Simulation summary

As measured, SnS2 (P-3m1) has an ionisation energy of 6.44 eV (single crystal, 300 K, slight surface contamination, possible band bending, XPS). We ran HSE06@PBE on an ultrathin sheet of 4H-stannic sulfide (1 layer thick) and found that its ionisation energy is 7.32 eV.
We ran DFT (PBEsol) on a (1 0 0)-oriented surface of orthorhombic titanium cobalt silicide (TiCoSi) (Pnma, No. 62) (t_film = 9.1 Å) and found that its electronic DOS in a window of about ±0.2 eV centered on the Fermi energy is 0.806 states/eV per atom.
We ran DFT (PBEsol) on Y2ZnSe4 (Fd-3m) and found that its V/N is 26.1 Å³ per atom.
We ran DFT (PBE) on the (110) surface of rock-salt AgCl (Fm-3m) (11.9 Å film) and found that its mean NN distance is 2.703 angstrom, its slab thickness between the outermost nuclei is 10.03 angstrom and its minimum interatomic distance is 2.666 angstrom.
We ran SevenNet-l3i5 (machine-learned potential) on HfZrSn2O8 (P-1) and found that its B_0 is 190 GPa.
We ran DFT (PBEsol) on a neutral O vacancy in rock-salt ZnO (Fm-3m) (32-atom cell) and found that its average nearest-neighbor outward relaxation at the defect site is -0.071 angstrom and its maximum atomic displacement in the host lattice is 0.071 angstrom.
We ran PBE+D3(BJ) on an ultrathin sheet of CdI2-type stannic selenide (2L) and found that its ionisation energy is 5.93 eV.
We ran DFT-LDA on a (0 1 0)-oriented surface of orthorhombic ordered W0.5Mo0.5Si2 (Cmmm, No. 65) (t_film = 15.6 Å) and found that its electronic DOS in a window of about ±0.2 eV centered on the Fermi energy is 0.319 states/eV per atom.
When a neutral vacancy on the selenium sublattice (V(Se)) (next to 3 Hf) in trigonal ordered Hf0.5Ti0.5SeTe (P3m1, No. 156) (24-atom simulation cell) is calculated with PBE+D3(BJ), the electronic DOS in a window of about ±0.4 eV centered on the Fermi energy is 0.485 states/eV per atom.
Measurements on In0.2Ga0.8As (alloy, F-43m) find a band gap of 1.13 eV (film, 300 K, direct; epitaxial single crystal on (100) GaAs, n = 1e17-1e18 cm-3, electroreflectance). We ran DFT-LDA on a (1 0 0)-oriented surface of tetragonal ordered In0.2Ga0.8As (I-4, No. 82) (t_film = 4.6 Å) and found that its computed minimum direct band gap is 0.506 eV.
We ran DFT-LDA on triclinic PtPdSe2S2 (P-1, No. 2) (remark: doubtful: it includes the strain energy of another functional's geometry) and found that its formation enthalpy is -0.33 eV atom⁻¹.
When an ultrathin sheet of monoclinic ordered WSe1.5S0.5 (Cm, No. 8) (2L) is calculated with PBE+D3(BJ) (remark: doubtful), the ionisation energy is 4.68 eV.
When the (100) surface of VReSi4 (C2/m) (7.7 Å film) is calculated with DFT (PBE), the electronic DOS in a window of about ±0.2 eV centered on the Fermi energy is 0.658 states/eV per atom.
We ran MACE-MPA-0 (machine-learned potential) on rhombohedral intermetallic CoAg (R-3m, No. 166) and found that its V/N is 14.6 Å³ per atom.
Measurements on InSe (P63/mmc) find a band gap of 1.34 eV (12 K, photoluminescence). When β-indium(II) selenide (P63/mmc, No. 194) is calculated with PBE+D3(BJ), the computed minimum direct band gap is 0.359 eV.
When a (0 0 1)-oriented surface of orthorhombic hafnium niobium nitride (Hf2NbN3) (Cmcm, No. 63) (t_film = 6.7 Å) is calculated with DFT (PBEsol), the computed bandgap is 0.00 eV.
We ran vdW-DF on a neutral vacancy on the silicon sublattice (V(Si)) in rutile-type silicon(IV) oxide (+1.2% biaxial strain in the (001) plane, 24-atom supercell) (remark: doubtful: the moment doesn't fit the electron count, so bands are partly filled on this k-mesh) and found that its net spin magnetic moment per cell is 3.558 Bohr magnetons and its largest local magnetic moment (spin contribution) is 0.479 Bohr magnetons.
In the lab, bulk Mg3P2 (Ia-3) shows a band gap of 1.6 eV (approximate value). When a (1 1 1)-oriented surface of cubic trimagnesium diphosphide (Pn-3m, No. 224) (t_film = 3.5 Å) is calculated with HSE06@PBE, the computed bandgap is 2.06 eV.
When cubic intermetallic TiMo (Pm-3m, No. 221) is calculated with DFT (PBEsol), the electronic DOS in a window of about ±0.4 eV centered on the Fermi energy is 1.456 states/eV per atom.
We ran DFT (PBEsol) on Ga substituting for Ge (site 1 of 2) in a sheet of GeAsSe (25% Ga) (remark: doubtful) and found that its work function φ is 5.55 eV.
We ran PET-OMat-S (machine-learned potential) on a mercury substitutional on sodium (Hg(Na)) in trigonal potassium sodium chloride (K2NaCl3) (P-3m1, No. 164) (1 of 4 replaced) and found that its substitution energy E_sub is 3.38 eV.
When a (1 0 1)-oriented surface of tetragonal BiLaOSe2 (P4/nmm, No. 129) (t_film = 7.9 Å) is calculated with DFT (r2SCAN), the computed minimum direct band gap is 0.269 eV.
We ran DFT (PBEsol) on a neutral Cu-on-Ni antisite in NiCuSi (F-43m) (24-atom cell) and found that its average nearest-neighbor outward relaxation at the defect site is 0.038 angstrom and its maximum atomic displacement in the host lattice is 0.092 angstrom.
We ran DFT-LDA on tetragonal lead zirconium titanium oxide (Pb3ZrTi2O9) (P4mm, No. 99) and found that its a-axis lattice constant is 3.924 angstrom and its c lattice constant is 12.37 angstrom.
When the (110) surface of PdNiSi2 (P21/m) (8.6 Å film) is calculated with DFT (r2SCAN) (remark: doubtful: it includes the strain energy of another functional's geometry), the surface energy per unit area is 1.66 J/m2.
When monoclinic Cd2SbPS6 (Cm, No. 8) is calculated with PBEsol+D3(BJ) (remark: doubtful: it includes the strain energy of another functional's geometry), the formation enthalpy is -0.38 eV atom⁻¹.
We ran DFT (PBEsol) on a (0 0 1)-oriented surface of tetragonal diiron arsenide (P4/nmm, No. 129) (t_film = 11.6 Å) and found that its surface energy per unit area is 1.05 J/m2.
We ran DFT-LDA on a (1 1 0)-oriented surface of orthorhombic intermetallic CoPd2Ni (Pmmm, No. 47) (t_film = 8.5 Å) (remark: doubtful: it includes the strain energy of another functional's geometry) and found that its surface energy per unit area is 2.10 J/m2.
We ran DFT (PBE) on a carbon substitutional on nitrogen (C(N)) (site 1 of 2) in hexagonal Ga3N2P (P63mc, No. 186) (x_C = 8.33%) and found that its electronic DOS in a window of about ±0.4 eV centered on the Fermi energy is 0.070 states/eV per atom.
When the (110) surface of PtPdSi2 (Pmc21) (9.2 Å film) is calculated with revPBE, the work function φ is 4.76 eV.
When a neutral zirconium antisite on the hafnium site (Zr(Hf)) in hexagonal ordered Hf0.75Zr0.25NbN2 (P-6m2, No. 187) (32-atom simulation cell) is calculated with DFT (PBEsol), the electronic DOS in a window of about ±0.4 eV centered on the Fermi energy is 0.361 states/eV per atom.
We ran HSE06@PBE on trigonal Zn3SnMg2S3Se3 (P31m, No. 157) and found that its computed bandgap is 1.43 eV.